formula, space group, system, functional, remark, calculated smallest direct gap [eV], measured
LaLuO3, P21/m, "(010) slab, t_film = 7.5 Å", HSE06@PBE, "doubtful: the cells may differ in a second way, such as a distortion that only some of them made, so their differences needn't come from the stated change", 4.705, "bulk LaLuO3 (perovskite, Pnma): optical gap = 5.6 eV"
AgCl, -, "(001) film, about 11 Å thick, with Na for the outermost Ag", PBE0@PBE, -, 5.566, -
LiGaSe2, R3m, -, HSE06, -, 0.820, "LiGaSe2 (Pna21): band gap = 3.13 eV (295 K, optical transmittance)"
alumotantite (AlTaO4), -, "(010) slab, t_film = 11.3 Å", PBEsol, -, 3.414, -